DFT results

| Compound | Symmetry | System | experiment | Theory | Remark | Result |
|---|---|---|---|---|---|---|
| BaO3 | Aea2 | (0 1 0) facet, film thickness 14.3 Å | - | HSEsol+SOC | - | calculated smallest direct gap 4.208 eV |
| Ta7NbN6 | C2/m | - | - | r2SCAN meta-GGA | - | longitudinal speed of sound in a polycrystal 6.204 km/s; transverse speed of sound in a polycrystal 3.478 km/s; elastic Debye temperature 506.6 K |
| Ba2GeMg4Sn3 | C222 | - | - | r2SCAN meta-GGA | - | density of states within about 0.4 eV of the Fermi level 0.272 states/eV per atom |
| Ge2MgSb7Te14 | P3m1 | intermediate pair | - | HSE06 hybrid DFT | doubtful: it includes the strain energy of another functional's geometry | interaction energy of the pair (negative for attraction) 0.097 eV |
| Ga2InSeTe2 | Cm | two-dimensional crystal, 2 monolayers | - | PBEsol+D3 | - | hole mass (harmonic mean over directions) 0.451 m_e |
| IrNiSi | F-43m | - | - | PET-OMat-S (machine-learned potential) | - | longitudinal speed of sound in a polycrystal 5.272 km/s; transverse speed of sound in a polycrystal 2.588 km/s; elastic Debye temperature 361.0 K |
| CoAg3Al3 | R3m | - | - | r2SCAN meta-GGA | - | density of states within about 0.4 eV of the Fermi level 0.354 states/eV per atom; spin polarisation near the Fermi level -14.78 %; largest spin moment on one atom 1.759 μB |
| K7NbAs4 | Pmn21 | neutral K vacancy (3-fold site), 24-atom cell | - | r2SCAN meta-GGA | - | mean outward shift of the defect site's first shell of neighbours 0.093 Å; largest shift of a host atom 0.279 Å |
| CaZnSn | Cmcm | - | CaZnSn (P63mc): volume = 23.86 Å³/atom (diffraction) | DFT (PBEsol) | - | volume 23.6 Å³/atom |
| RuIrCo3 | - | (010) film, about 7 Å thick (on the ordered crystal's own axes) | - | DFT (PBEsol) | - | density of states within about 0.2 eV of the Fermi level 1.562 states/eV per atom; spin polarisation near the Fermi level -18.89 %; largest spin moment on one atom 1.454 μB |
| PtZr3 | Pm-3n | - | - | SCAN | - | density of states within about 0.4 eV of the Fermi level 1.038 states/eV per atom |
| AsBaCu | P63/mmc | - | - | DFT (PBEsol) | - | density of states within about 0.4 eV of the Fermi level 0.182 states/eV per atom |
| GaKSb4 | Pnma | neutral Sb-site vacancy (V_{Sb}) (site 3 of 4), supercell size: 48 atoms, reference: pure elements | - | r2SCAN meta-GGA | - | formation energy 1.72 eV |
| SiSe2 | P-4m2 | - | SiSe2 (Ibam): volume = 28.25 Å³/atom (diffraction) | r²SCAN+D3(BJ) | - | volume 24.7 Å³/atom |
| MgYPdAg | F-43m | (110) surface, 12.0 Å film | - | r2SCAN meta-GGA | - | mean distance to the nearest neighbour 2.851 Å; distance between the film's outermost nuclei 9.822 Å; shortest distance between two atoms 2.741 Å |
| BeCdSe2 | I-42d | - | - | SCAN | - | hole mass (harmonic mean over directions) 0.418 m_e |
| BiNbO4 | I41/a | neutral O-site vacancy (V_{O}), supercell size: 24 atoms, reference: pure elements | - | HSE06 hybrid DFT | doubtful: it includes the strain energy of another functional's geometry | formation energy 4.92 eV |
| C4HfV3 | R-3m | (11-20) facet, film thickness 4.5 Å | - | r²SCAN+SOC | - | work function 4.11 eV |
| La2CuPd5Al | Cm | - | - | r2SCAN meta-GGA | - | density 8.833 g/cm³; mean distance to the nearest neighbour 2.610 Å; lattice constant a 9.828 Å; lattice constant b 5.795 Å; lattice constant c 5.946 Å; β of the conventional cell 90.89 ° |
| Pd4CuSn | C2/m | (010) surface, 8.6 Å film | - | SOGGA | doubtful: it includes the strain energy of another functional's geometry | surface energy 1.82 J/m2 |
| NiPdSn | - | (010) slab, roughly 9 angstroms thick, using the ordered phase's crystallographic axes, outermost palladium atoms replaced by copper | - | DFT (PBEsol) | - | mean distance to the nearest neighbour 2.541 Å; height between the outermost atoms 7.696 Å; distance from a replaced site to the nearest atom of the rest of the film 2.491 Å |
| AuC2Ti4Zn | P-6m2 | - | - | r²SCAN+SOC | - | density of states within about 0.2 eV of the Fermi level 0.640 states/eV per atom |
| BeC2Mg3 | Pn-3m | - | - | SG4 | - | birefringence (extraordinary less ordinary index) 0.000 |
| La6MgSn | P4/mmm | - | - | OFR2 | - | density of states within about 0.4 eV of the Fermi level 1.315 states/eV per atom |
| Al2Hf3Nb | P-3m1 | (10-10) facet, film thickness 8.3 Å | - | HSE06 hybrid DFT | - | work function 3.85 eV |
| Ru2Co5 | R-3m | (0001) surface, 14.2 Å film | - | DFT (PBEsol) | - | density of states within about 0.2 eV of the Fermi level 1.447 states/eV per atom; spin polarisation near the Fermi level -35.34 %; largest spin moment on one atom 1.726 μB |
| HfNbAu | P4/nmm | - | - | DFT (PBEsol) | - | formation energy -0.38 eV/atom |
| AgCl6Cs2Fe double perovskite | - | neutral Cl-site vacancy (V_{Cl}), cell size N_atoms = 40 | - | DFT (PBEsol) | not the ground state; doubtful: the moment doesn't fit the electron count, so bands are partly filled on this k-mesh | net spin moment of the cell 17.66 μB; largest spin moment on one atom 3.624 μB |
| Sr2GeAsSb | P-1 | (100) surface, 13.5 Å film | - | HSE06 hybrid DFT | - | calculated band gap 0.90 eV |
| Ba2PdSe | R-3m | - | - | DFT (PBEsol) | - | lattice constant a 4.555 Å; lattice constant c 22.66 Å |
| FeHf4Pt | P4/mcc | - | - | r²SCAN+rVV10 | - | density of states within about 0.4 eV of the Fermi level 0.936 states/eV per atom |
| GeNbNi | I4/mmm | (0 0 1) facet, film thickness 19.3 Å | - | HSEsol | - | work function 3.36 eV |